Calculated properties

Task: estimate the r²SCAN result for K2Mg(CO3)2 [R-3m].
Answer: G_iso 27.8 GPa, polycrystalline elastic modulus E 73.0 GPa, orientation-averaged Poisson's ratio 0.313, stiffness matrix element C11 182 GPa, stiffness matrix element C12 56.2 GPa and stiffness matrix element C13 31.9 GPa

Q: What does vdW-DF-cx give for FeAl2O4 spinel?
A: The G_iso is 69.8 GPa, the polycrystalline elastic modulus E is 187 GPa, the orientation-averaged Poisson's ratio is 0.340, the stiffness matrix element C11 is 246 GPa, the stiffness matrix element C12 is 170 GPa and the stiffness matrix element C13 is 170 GPa.
Measurements on it find a shear modulus of 84.5 GPa (hercynite, spinel, single crystal, 298 K), a Poisson's ratio of 0.324 (spinel, 298 K, Hill average from single-crystal constants, ultrasonic pulse), a C11 of 266 GPa (hercynite, spinel, single crystal, 298 K) and a C12 of 182.5 GPa (hercynite, spinel, single crystal, 298 K).

Q: What does revPBE give for EuIG (Eu3Fe5O12)?
A: The G_iso is 55.2 GPa, the polycrystalline elastic modulus E is 144 GPa, the orientation-averaged Poisson's ratio is 0.300, the stiffness matrix element C11 is 194 GPa, the stiffness matrix element C12 is 82.9 GPa and the stiffness matrix element C13 is 82.9 GPa.
Experiment gives it a shear modulus of 74.5 GPa (garnet, 298 K, Hill average of single-crystal stiffnesses), a Young's modulus of 192.6 GPa (garnet, 298 K, Hill average of single-crystal stiffnesses), a Poisson's ratio of 0.293 (garnet, 298 K, Hill average of single-crystal stiffnesses), a C11 of 251 GPa (garnet) and a C12 of 107 GPa (garnet, single crystal, 300 K).

Q: What does r²SCAN+D4 give for Ba [Im-3m]?
A: The G_iso is 6.05 GPa, the polycrystalline elastic modulus E is 14.7 GPa, the orientation-averaged Poisson's ratio is 0.214, the stiffness matrix element C11 is 12.9 GPa, the stiffness matrix element C12 is 6.4 GPa and the stiffness matrix element C13 is 6.4 GPa.
Measurements on it find a shear modulus of 4.9 GPa (bcc), a Young's modulus of 12.4 GPa (BCC, 298 K), a Poisson's ratio of 0.28 (bcc), a C11 of 12.6 GPa (single crystal) and a C12 of 8 GPa (single crystal).

Task: estimate the AM05 result for melilite-type Ca2MgSi2O7.
Answer: G_iso 31.5 GPa, polycrystalline elastic modulus E 84.2 GPa, orientation-averaged Poisson's ratio 0.337, stiffness matrix element C11 136 GPa, stiffness matrix element C12 88.3 GPa and stiffness matrix element C13 45.8 GPa
As measured, it has a C11 of 175 GPa (295 K, piezoelectric resonance) and a C13 of 66 GPa (295 K, piezoelectric resonance).

Task: estimate the r²SCAN result for CaIrO3 [Cmcm].
Answer: G_iso 82.3 GPa, polycrystalline elastic modulus E 214 GPa, orientation-averaged Poisson's ratio 0.301, stiffness matrix element C11 417 GPa, stiffness matrix element C12 102 GPa and stiffness matrix element C13 77.5 GPa

Q: What does PBE0 give for GaAs?
A: The G_iso is 48.2 GPa, the polycrystalline elastic modulus E is 119 GPa, the orientation-averaged Poisson's ratio is 0.231, the stiffness matrix element C11 is 119 GPa, the stiffness matrix element C12 is 51.0 GPa and the stiffness matrix element C13 is 51.0 GPa.
In the lab, it shows a shear modulus of 48.8 GPa (zincblende, isotropic polycrystal average), a Young's modulus of 117 GPa, a Poisson's ratio of 0.29 (sphalerite), a C11 of 118.1 GPa (zincblende, single crystal, pure) and a C12 of 53.72 GPa (single crystal, 300 K).

Task: estimate the revPBE result for wulfenite (PbMoO4).
Answer: G_iso 16.3 GPa, polycrystalline elastic modulus E 44.6 GPa, orientation-averaged Poisson's ratio 0.368, stiffness matrix element C11 81.7 GPa, stiffness matrix element C12 54.5 GPa and stiffness matrix element C13 41.9 GPa
When PbMoO4 (I41/a) is measured, the shear modulus is 25.05 GPa (298 K, Hill average from single-crystal elastic constants, ultrasonic pulse), the Young's modulus is 66 GPa, the Poisson's ratio is 0.35, the C11 is 109 GPa (ultrasound velocities), the C12 is 63.2 GPa (experiment of Gabrielyan 1975) and the C13 is 53 GPa (wulfenite, 298 K).

Q: What does optB88-vdW give for Pd?
A: The G_iso is 42.6 GPa, the polycrystalline elastic modulus E is 118 GPa, the orientation-averaged Poisson's ratio is 0.384, the stiffness matrix element C11 is 199 GPa, the stiffness matrix element C12 is 154 GPa and the stiffness matrix element C13 is 154 GPa.
In the lab, it shows a shear modulus of 43 GPa (polycrystal, coarse-grained, fully dense), a Young's modulus of 113 GPa (polycrystal, 291 K, cast, static or longitudinal vibrations), a Poisson's ratio of 0.39 (fcc, 298 K, annealed), a C11 of 227.1 GPa (single crystal, 300 K) and a C12 of 177.1 GPa (single crystal, 293 K, ultrasonic).

Q: What does rVV10 give for tetragonal CsPb2Br5?
A: The G_iso is 10.8 GPa, the polycrystalline elastic modulus E is 27.4 GPa, the orientation-averaged Poisson's ratio is 0.273, the stiffness matrix element C11 is 39.1 GPa, the stiffness matrix element C12 is 23.9 GPa and the stiffness matrix element C13 is 11.6 GPa.

Task: estimate the r²SCAN+D4 result for Lu [P63/mmc].
Answer: G_iso 36.8 GPa, polycrystalline elastic modulus E 88.2 GPa, orientation-averaged Poisson's ratio 0.199, stiffness matrix element C11 100 GPa, stiffness matrix element C12 33.9 GPa and stiffness matrix element C13 17.1 GPa
As measured, it has a shear modulus of 27.2 GPa (hcp, 300 K), a Young's modulus of 68.5 GPa (single crystal, Hill average of measured single-crystal constants), a Poisson's ratio of 0.261 (hcp, 300 K), a C11 of 88.06 GPa (hcp, single crystal, 198 K), a C12 of 32 GPa (hcp, single crystal, 300 K, adiabatic) and a C13 of 28 GPa (hcp, single crystal, 300 K, adiabatic).

Q: What does BLYP give for B2 TiCo?
A: The G_iso is 56.1 GPa, the polycrystalline elastic modulus E is 150 GPa, the orientation-averaged Poisson's ratio is 0.338, the stiffness matrix element C11 is 233 GPa, the stiffness matrix element C12 is 115 GPa and the stiffness matrix element C13 is 115 GPa.
In experiments on it, the shear modulus is 54 GPa, the Young's modulus is 143 GPa, the C11 is 203 GPa (rectangular parallelepiped resonance) and the C12 is 129 GPa (rectangular parallelepiped resonance).

Task: estimate the r²SCANh result for LiCaAlF6 [P-31c].
Answer: G_iso 39.6 GPa, polycrystalline elastic modulus E 101 GPa, orientation-averaged Poisson's ratio 0.276, stiffness matrix element C11 126 GPa, stiffness matrix element C12 45.9 GPa and stiffness matrix element C13 55.0 GPa
Experiment gives LiCaAlF6 (P-31c) a Young's modulus of 110 GPa (single crystal).

Task: estimate the B3LYP result for TiN.
Answer: G_iso 193 GPa, polycrystalline elastic modulus E 475 GPa, orientation-averaged Poisson's ratio 0.228, stiffness matrix element C11 577 GPa, stiffness matrix element C12 149 GPa and stiffness matrix element C13 149 GPa
When it is measured, the shear modulus is 176.2 GPa, the Young's modulus is 440 GPa, the Poisson's ratio is 0.22, the C11 is 625 GPa (cubic) and the C12 is 165 GPa (cubic).

Task: estimate the BEEF-vdW result for Re2C [P6_3/mmc].
Answer: G_iso 264 GPa, polycrystalline elastic modulus E 648 GPa, orientation-averaged Poisson's ratio 0.225, stiffness matrix element C11 716 GPa, stiffness matrix element C12 216 GPa and stiffness matrix element C13 192 GPa

Task: estimate the LDA result for cubic UO2.
Answer: G_iso 104 GPa, polycrystalline elastic modulus E 273 GPa, orientation-averaged Poisson's ratio 0.308, stiffness matrix element C11 418 GPa, stiffness matrix element C12 146 GPa and stiffness matrix element C13 146 GPa
As measured, it has a shear modulus of 87.5 GPa (single crystal, 298 K, Voigt-Reuss-Hill average of ultrasonic single-crystal constants), a Young's modulus of 192.9 GPa (ceramic, 298 K, density 10.37 g/cm3), a Poisson's ratio of 0.302 (ceramic, density 10.37 g/cm3), a C11 of 396 GPa (cubic, single crystal, 298 K) and a C12 of 121 GPa (single crystal, 300 K).